Simulation summary

## Sr4LaIr (I4/m)
r²SCAN results
energy of formation: -0.25 eV/atom

## ordered Cd0.5Zn0.5Te0.5S0.5 (P3m1), temperature: 300
HSE06 results
lattice thermal conductivity along c at 300 K by the Boltzmann equation in HSE06: 9.69 W/(m K)

## SnTe (tin(II) telluride) (Pnma), temperature: 300
Boltzmann equation in r²SCAN+rVV10 results
mean lattice thermal conductivity at 300 K by the Boltzmann equation in r2SCAN: 1.34 W/(m K)
lattice thermal conductivity in its worst direction at 300 K by the Boltzmann equation in r2SCAN: 0.63 W/(m K)
ratio of the best direction's lattice thermal conductivity to the worst's at 300 K by the Boltzmann equation in r2SCAN: 3.27
mean width of the phonons, as a share of their frequency, at 300 K by the Boltzmann equation in r2SCAN: 1.88 %
share of the lattice thermal conductivity that is tunnelling between modes at 300 K by the Boltzmann equation in r2SCAN: 4.37 %
experimental value: SnTe (Fm-3m): thermal conductivity 9.1 W/(m K) (300 K)

## LaOBr (lanthanum oxybromide) (P4/nmm)
DD-RSH-CAM with spin-orbit coupling results
calculated band gap: 6.24 eV
experimental value: optical gap 5.35 eV (powder, diffuse reflectance edge)

## Ba3Y4O9 (P6322)
DD-RSH-CAM with spin-orbit coupling results
calculated excess of the least direct gap over the band gap by DD-RSH-CAM: 0.15 eV

## YSnRuO6 (Pna21)
r²SCAN results
net moment: 0.00 μB/atom

## MgCu (Pm-3m)
r²SCAN results
volume: 15.2 Å³/atom

## ordered CsSn0.5Ge0.5 (P-42c), (001) surface
r²SCAN results
surface energy: 0.20 J/m2

## Na2CuTiO4 (C2/m)
r²SCAN+U results
net moment: 0.00 μB/atom

## MgAg2SiPo4 (I-4)
r²SCAN results
bulk modulus: 37 GPa

## HfNbBi2 (P4mm)
r²SCAN results
resistivity at 300 K of a square wire 8 nm wide in r2SCAN: 26.8 μΩ cm

## ScGeAsTe4 (Pnma), temperature: 900, bands: hse06, carriers: holes, doping: 19
phonons at Γ and the response to a field (r²SCAN) results
static permittivity, as AMSET was given it: 37.0
polar phonon's effective energy: 17 meV